When AlAs is calculated with PBEsol, the density is 3.684 g/cm³, the mean distance to the nearest neighbour is 2.462 Å, the lattice constant a is 5.685 Å and the mean distance from As to its 4 nearest neighbours is 2.462 Å. As measured, it has a density of 3.73 g/cm³ (300 K) and a = 5.662 Å.
When CsCl-type ZrRu is calculated with MACE-MPA-0 (machine-learned potential), the volume is 17.6 Å³ per atom. In experiments on it, the volume is 17.16 Å³/atom (diffraction).
When TaNbSi (P3m1) is calculated with PBE, the volume is 17.8 Å³ per atom.
We ran r2SCAN on LiBr (F-43m) and found that its computed smallest direct gap is 5.727 eV. Measurements on LiBr (Fm-3m) find a band gap of 7.6 eV.